First-principles data

* bcc sulfur hexafluoride: MS2 calculated direct band gap 7.579 eV
* tetragonal Au2InBS4 (I-4, No. 82): hybrid DFT (HSE06) calculated direct band gap 1.354 eV
* Ag6Si2O7 (P2/c): rMGGAC calculated direct band gap 0.866 eV
* C3H12AlN (R3m), on the lattice of C3H12GaN: DFT-PBEsol calculated direct band gap 5.283 eV
* monoclinic CdZn4S2Te3 (Cm, No. 8): DFT-PBEsol calculated direct band gap 0.903 eV
* monoclinic Nb2GeO6 (C2/c, No. 15): GW (G0W0@HSE06) calculated direct band gap 3.522 eV
* Ga3Al2P2Sb3 (I-4m2), +3% shear strain between [110] and [001]: hybrid DFT (HSE06) calculated direct band gap 0.913 eV, ΔE vs. the undeformed cell 3.549 meV/atom, shear stress 1.497 GPa
* orthorhombic Mg3PbSe2Te2 (Fmm2, No. 42): HISS calculated direct band gap 2.617 eV, direction-averaged hole mass mh (harmonic mean) 0.761 m₀
* 2H-CuGaO2 (P63/mmc): r2SCAN0 calculated direct band gap 4.839 eV [lab value: CuGaO2 (Pna21): band gap 1.47 eV (powder, diffuse reflectance absorption edge)]
* triclinic C4H4O2 (P-1, No. 2): MN15-L calculated direct band gap 4.598 eV
* CsSrCaO6I (R3): DSH calculated direct band gap 6.561 eV
* orthorhombic Sc2Se3 (scandium(III) selenide) (Fddd, No. 70), +3% uniaxial strain along [001], other dimensions held: HSE12s calculated direct band gap 1.600 eV [lab value: unstrained Sc2Se3 (Fddd): band gap 2.13 eV]